Calculated properties

Crystal, Symmetry, System, experiment, Theory, Remark, Result
Al2AsP, P-4m2, "m/n superlattice, m = 3, n = 3", -, DFT-PBE, -, calculated density 2.995 g/cc; average nearest-neighbour interatomic distance 2.427 Å; a-axis lattice constant 3.975 Å; unit-cell edge length c 16.83 Å; mean separation ⟨d⟩ between phosphorus and its 4 closest neighbors 2.401 Å; mean separation ⟨d⟩ between arsenic and its 4 closest neighbors 2.464 Å
Mo2TeSSe2, R3m, "m/n superlattice, m = 2, n = 2", -, PBE+D3(BJ), -, heat of formation -0.62 eV atom⁻¹
HfSe2, -, nanosheet, -, MACE-MPA-0 (machine-learned potential), doubtful: it includes the strain energy of another functional's geometry, heat of formation -1.19 eV atom⁻¹
PdPtCd4Zn2, Pmm2, 2 + 2 superlattice, -, PET-MAD-S 1.6 (machine-learned potential), -, V/N 17.3 Å³ per atom
CoPtNi4Cu2, P3m1, "m/n superlattice, m = 1, n = 1", -, PET-OMat-S (machine-learned potential), -, bulk elastic modulus 189 GPa
BiSbSe2Te, -, "nanosheet, bilayer, 180° twist, Se on top of Te", -, HSEsol, doubtful, conduction band minimum below the vacuum level 4.68 eV
CaC2-type BaO2, -, -, "formation enthalpy = -634.3 kJ/mol (single crystal, 298 K)", DFT-PBEsol, -, heat of formation -1.96 eV atom⁻¹
TaNb5C3N3, P-62m, "m/n superlattice, m = 2, n = 2", -, DFT-r2SCAN, -, heat of formation -0.99 eV atom⁻¹
PdIr, P-3m1, "m/n superlattice, m = 4, n = 4", -, MS2, doubtful: it includes the strain energy of another functional's geometry, heat of formation 0.11 eV atom⁻¹
H2CaCdO2Cl2, P3m1, "m/n superlattice, m = 1, n = 1", -, SevenNet-0 (machine-learned potential), -, isotropic shear modulus μ (Hill approximation) 11.41 GPa; Young's modulus (Voigt–Reuss–Hill average) 29.81 GPa; highest Γ-point phonon frequency of the simulation cell 3663 cm^-1; Poisson's ratio (Voigt–Reuss–Hill average) 0.306; polycrystalline longitudinal sound velocity 3.547 km/s; transverse elastic wave velocity in the polycrystal 1.874 km/s
RbAu3PBr, P3m1, -, -, SevenNet-l3i5 (machine-learned potential), -, isotropic shear modulus μ (Hill approximation) 6.07 GPa; Young's modulus (Voigt–Reuss–Hill average) 15.73 GPa; elastic tensor component C11 25.18 GPa; elastic tensor component C12 12.26 GPa; elastic tensor component C13 8.09 GPa; elastic tensor component C33 14.44 GPa
ZnSnSb2, I-42d, -, band gap = 0.4 eV, DFT-PBEsol, -, calculated VBM–CBM gap 0.00 eV
In2Te3, -, "sheet, two layers, parallel, Te over a deeper Te", -, DFT (LDA), -, calculated VBM–CBM gap 0.00 eV
AuNiPdGe, P3m1, -, -, SCAN, doubtful: it includes the strain energy of another functional's geometry, heat of formation 0.05 eV atom⁻¹
CoRhNi2Cu2, P3m1, "m/n superlattice, m = 2, n = 2", -, DFT-PBEsol, -, net magnetization 0.52 μ_B/atom
In3AlN2Sb2, Pmm2, -, -, DFT-PBEsol, -, a-axis lattice constant 3.300 Å; unit cell dimension b 4.289 Å; unit-cell edge length c 12.39 Å; calculated density 6.089 g/cc; average nearest-neighbour interatomic distance 2.268 Å; mean separation ⟨d⟩ between nitrogen and its 2 closest neighbors 2.015 Å